DFT results

AlN, at 15 GPa by GGA-PBEsol -> Hill-averaged shear modulus GH 118.9 GPa, modulus of elasticity (Hill average) 309.3 GPa, elastic constant C11 439.0 GPa, elastic constant C12 199.4 GPa, elastic constant C13 166.5 GPa; vs measured: AlN (P63mc) at ambient pressure: shear modulus 128 GPa (isotropic average), Young's modulus 300 GPa (ceramic, 95% purity, zero open porosity), C11 410 GPa; AlN (wurtzite, P63mc) at ambient pressure: C12 140 GPa (300 K), C13 99 GPa (298 K)
HfZrTiN3 (I4mm) by PET-OMAD-S (machine-learned potential) -> Hill-averaged shear modulus GH 148.8 GPa, modulus of elasticity (Hill average) 372.3 GPa, elastic constant C11 450.7 GPa, elastic constant C12 213.2 GPa, elastic constant C13 110.8 GPa, elastic constant C33 477.9 GPa
ZnSiN2 (R-3m, No. 166) by PET-OMat-S (machine-learned potential) -> Hill-averaged shear modulus GH 77.53 GPa, modulus of elasticity (Hill average) 208.2 GPa, elastic constant C11 482.4 GPa, elastic constant C12 140.7 GPa, elastic constant C13 98.93 GPa, elastic constant C33 370.7 GPa
cubic CdS (F-43m, No. 216) by DFT-LDA -> Hill-averaged shear modulus GH 18.35 GPa, modulus of elasticity (Hill average) 50.51 GPa, elastic constant C11 81.50 GPa, elastic constant C12 61.53 GPa, elastic constant C44 27.54 GPa; vs measured: CdS (P63mc): Young's modulus 45 GPa; CdS (hexagonal, P63mc): shear modulus 15 GPa (polycrystal, 293 K)
cubic Ca3PCl3 by GGA-PBEsol -> Hill-averaged shear modulus GH 28.81 GPa, modulus of elasticity (Hill average) 70.84 GPa, elastic constant C11 103.9 GPa, elastic constant C12 13.52 GPa, elastic constant C44 21.14 GPa
NaSrSb (P-62m) by PET-MAD-S 1.6 (machine-learned potential) -> Hill-averaged shear modulus GH 22.67 GPa, modulus of elasticity (Hill average) 54.26 GPa, elastic constant C11 53.98 GPa, elastic constant C12 14.66 GPa, elastic constant C13 16.10 GPa, elastic constant C33 68.73 GPa
rock-salt CdO, at 8 GPa by GGA-PBEsol -> Hill-averaged shear modulus GH 54.82 GPa, modulus of elasticity (Hill average) 149.6 GPa, elastic constant C11 285.6 GPa, elastic constant C12 132.8 GPa, elastic constant C44 43.79 GPa, ν_VRH 0.364
NaTl-type LiGa by GGA-PBEsol -> Hill-averaged shear modulus GH 32.09 GPa, modulus of elasticity (Hill average) 78.74 GPa, elastic constant C11 69.52 GPa, elastic constant C12 37.29 GPa, elastic constant C44 50.75 GPa, ν_VRH 0.227
AlGa3Sb4 (P-43m, No. 215) by GGA-PBEsol -> Hill-averaged shear modulus GH 30.60 GPa, modulus of elasticity (Hill average) 76.96 GPa, maximum zone-centre vibrational frequency of the computational cell 313.7 1/cm, mixing energy relative to GaSb and AlSb in the F-43m structure 3.153 meV atom⁻¹, ν_VRH 0.257, estimated Vickers hardness (empirical correlation) 4.621 GPa
InP, at 2 GPa by GGA-PBEsol -> Hill-averaged shear modulus GH 32.11 GPa, modulus of elasticity (Hill average) 84.45 GPa, elastic constant C11 103.1 GPa, elastic constant C12 62.48 GPa, elastic constant C44 43.68 GPa; vs measured: InP (F-43m) at ambient pressure: shear modulus 34.3 GPa (isotropic average of measured elastic constants), C12 56 GPa; InP (cubic, F-43m) at ambient pressure: C11 102 GPa (single crystal, 298 K); InP (zincblende, F-43m) at ambient pressure: Young's modulus 93.8 GPa (isotropic polycrystal average), C44 45.6 GPa (300 K)
BeZnSeTe (R3m, No. 160), -1% biaxial strain in the (0001) plane by GGA-PBEsol -> Hill-averaged shear modulus GH 34.88 GPa, modulus of elasticity (Hill average) 89.22 GPa, elastic constant C11 120.7 GPa, elastic constant C12 43.54 GPa, elastic constant C13 35.97 GPa
InAlNSb (P3m1, No. 156) by PET-OMAD-S (machine-learned potential) -> Hill-averaged shear modulus GH 15.78 GPa, modulus of elasticity (Hill average) 43.91 GPa, elastic constant C11 87.56 GPa, elastic constant C12 65.64 GPa, elastic constant C13 41.07 GPa, elastic constant C33 139.9 GPa
ScInN2 (R3m, No. 160), +0.8% biaxial strain in the (0001) plane by GGA-PBEsol -> Hill-averaged shear modulus GH 46.58 GPa, modulus of elasticity (Hill average) 125.4 GPa, elastic constant C11 223.4 GPa, elastic constant C12 106.9 GPa, elastic constant C13 85.76 GPa
tetragonal PbTiO3 (P4mm, No. 99) by GGA-PBEsol -> Hill-averaged shear modulus GH 41.70 GPa, modulus of elasticity (Hill average) 105.0 GPa, elastic constant C11 240.6 GPa, elastic constant C12 103.4 GPa, elastic constant C13 72.54 GPa; vs measured: Young's modulus 81 GPa (298 K), C11 237 GPa (tetragonal), C12 90 GPa (tetragonal), C13 70 GPa (tetragonal)
RuIrAgCu (P3m1) by PET-MAD-S 1.6 (machine-learned potential) -> Hill-averaged shear modulus GH 86.89 GPa, modulus of elasticity (Hill average) 225.2 GPa, elastic constant C11 377.2 GPa, elastic constant C12 137.1 GPa, elastic constant C13 87.90 GPa, elastic constant C33 297.9 GPa
TiNbC (P3m1, No. 156) by PET-MAD-S 1.6 (machine-learned potential) (remark: doubtful: the cell is unstable against strain in DFT) -> Hill-averaged shear modulus GH 43.14 GPa, modulus of elasticity (Hill average) 119.1 GPa, elastic constant C11 317.0 GPa, elastic constant C12 84.00 GPa, elastic constant C13 93.88 GPa, elastic constant C33 313.8 GPa
zinc-blende CdTe (F-43m) by GGA-PBEsol -> Hill-averaged shear modulus GH 14.10 GPa, modulus of elasticity (Hill average) 38.02 GPa, elastic constant C11 53.13 GPa, elastic constant C12 35.98 GPa, elastic constant C44 19.68 GPa, ν_VRH 0.348; vs measured: shear modulus 13.9 GPa (polycrystal), Young's modulus 37 GPa (zincblende), C11 55.7 GPa (zincblende, 77 K), C12 36.5 GPa (cubic, single crystal, 300 K, ultrasonic or resonance frequency), C44 20.44 GPa (single crystal, 293 K, ultrasonic), Poisson's ratio 0.41 (zincblende)
ZnTe, at 4 GPa by GGA-PBEsol -> Hill-averaged shear modulus GH 24.20 GPa, modulus of elasticity (Hill average) 64.99 GPa, elastic constant C11 89.08 GPa, elastic constant C12 58.91 GPa, elastic constant C44 33.22 GPa; vs measured: ZnTe (F-43m) at ambient pressure: shear modulus 23.4 GPa; ZnTe (cubic, F-43m) at ambient pressure: C11 72.2 GPa, C12 40.78 GPa (single crystal, 298 K), C44 30.8 GPa; ZnTe (zincblende, F-43m) at ambient pressure: Young's modulus 64 GPa (isotropic polycrystal average)
nitratine (NaNO3) (R-3c) by GGA-PBEsol -> Hill-averaged shear modulus GH 13.93 GPa, modulus of elasticity (Hill average) 36.01 GPa, elastic constant C11 62.45 GPa, elastic constant C12 22.47 GPa, elastic constant C13 18.60 GPa; vs measured: shear modulus 12 GPa (nitratine, single crystal, 298 K, isotropic average), C11 56.81 GPa (ultrasonic), C12 21.01 GPa (ultrasonic), C13 19.3 GPa (nitratine, single crystal, 298 K)
B1 SrO by GGA-PBEsol -> Hill-averaged shear modulus GH 59.92 GPa, modulus of elasticity (Hill average) 148.2 GPa, elastic constant C11 185.4 GPa, elastic constant C12 48.13 GPa, elastic constant C44 54.72 GPa, maximum zone-centre vibrational frequency of the computational cell 308.7 1/cm; vs measured: shear modulus 58.7 GPa (300 K, Hill average of single-crystal elastic constants), Young's modulus 142.3 GPa (300 K, Hill average of single-crystal elastic constants), C11 173 GPa (NaCl type, single crystal, 298 K, adiabatic), C12 43.5 GPa (rock salt, single crystal), C44 56 GPa (NaCl type, single crystal, 298 K)
Hf3TiB8 (P6/mmm, No. 191) by PET-OMAD-S (machine-learned potential) -> Hill-averaged shear modulus GH 213.2 GPa, modulus of elasticity (Hill average) 488.0 GPa, elastic constant C11 557.3 GPa, elastic constant C12 49.17 GPa, elastic constant C13 124.8 GPa, elastic constant C33 363.1 GPa
TlInS2-II by PET-OMAD-S (machine-learned potential) -> Hill-averaged shear modulus GH 24.38 GPa, modulus of elasticity (Hill average) 63.37 GPa, elastic constant C11 87.80 GPa, elastic constant C12 37.72 GPa, elastic constant C13 35.89 GPa, elastic constant C33 80.05 GPa
Ga2AlNAs2 (I-4m2, No. 119) by GGA-PBEsol -> Hill-averaged shear modulus GH 46.53 GPa, modulus of elasticity (Hill average) 119.2 GPa, elastic constant C11 164.7 GPa, elastic constant C12 42.11 GPa, elastic constant C13 67.57 GPa, elastic constant C33 131.7 GPa
L12 LaPd3 by PET-OMAD-S (machine-learned potential) -> Hill-averaged shear modulus GH 114.4 GPa, modulus of elasticity (Hill average) 295.3 GPa, elastic constant C11 309.6 GPa, elastic constant C12 197.5 GPa, elastic constant C44 183.7 GPa, maximum zone-centre vibrational frequency of the computational cell 220.4 1/cm
SnSiO4 (Cmmm, No. 65) by GGA-PBEsol -> Hill-averaged shear modulus GH 128.5 GPa, modulus of elasticity (Hill average) 327.7 GPa, ν_VRH 0.275, vL (polycrystal) 8.396 km s⁻¹, polycrystalline shear wave velocity 4.679 km s⁻¹
In2AlAs3 (I-4m2) by PET-OMAD-S (machine-learned potential) -> Hill-averaged shear modulus GH 27.43 GPa, modulus of elasticity (Hill average) 71.01 GPa, elastic constant C11 100.6 GPa, elastic constant C12 27.39 GPa, elastic constant C13 45.61 GPa, elastic constant C33 79.91 GPa
rock-salt RbI (Fm-3m) by GGA-PBE -> Hill-averaged shear modulus GH 4.84 GPa, modulus of elasticity (Hill average) 12.40 GPa, elastic constant C11 21.81 GPa, elastic constant C12 3.20 GPa, elastic constant C44 3.03 GPa; vs measured: shear modulus 5.03 GPa (NaCl structure, polycrystal, 298 K, Voigt-Reuss-Hill average of single-crystal constants, from single-crystal elastic constants), Young's modulus 13 GPa (polycrystal, 298 K), C11 25.6 GPa (single crystal, 298 K, adiabatic), C12 3.82 GPa (cubic, single crystal, 300 K), C44 2.9 GPa (single crystal, 298 K, adiabatic)
B2 AlRu (Pm-3m, No. 221) by SevenNet-0 (machine-learned potential) -> Hill-averaged shear modulus GH 57.55 GPa, modulus of elasticity (Hill average) 155.8 GPa, elastic constant C11 241.2 GPa, elastic constant C12 144.9 GPa, elastic constant C44 64.84 GPa, ν_VRH 0.353; vs measured: shear modulus 106 GPa (polycrystal, experimental column of Table 8), Young's modulus 267 GPa (B2), Poisson's ratio 0.28 (polycrystal, experimental column of Table 8)
PbSb2O6-type SrSb2O6 (P-31m) by GGA-PBEsol -> Hill-averaged shear modulus GH 47.73 GPa, modulus of elasticity (Hill average) 123.2 GPa, elastic constant C11 226.4 GPa, elastic constant C12 106.8 GPa, elastic constant C13 53.01 GPa
AlIn3P4 (P-43m) by PET-OMAD-S (machine-learned potential) -> Hill-averaged shear modulus GH 31.90 GPa, modulus of elasticity (Hill average) 82.89 GPa, maximum zone-centre vibrational frequency of the computational cell 387.8 1/cm, mixing energy relative to InP and AlP in the F-43m structure 8.503 meV atom⁻¹, ν_VRH 0.299, estimated Vickers hardness (empirical correlation) 4.817 GPa
CsCl-type IrGa by GGA-PBE -> Hill-averaged shear modulus GH 41.03 GPa, modulus of elasticity (Hill average) 115.8 GPa, elastic constant C11 248.3 GPa, elastic constant C12 202.9 GPa, elastic constant C44 60.96 GPa, ν_VRH 0.411
BaGaGeH (P3m1, No. 156) by GGA-PBEsol -> Hill-averaged shear modulus GH 39.00 GPa, modulus of elasticity (Hill average) 92.75 GPa, elastic constant C11 123.3 GPa, elastic constant C12 23.31 GPa, elastic constant C13 27.48 GPa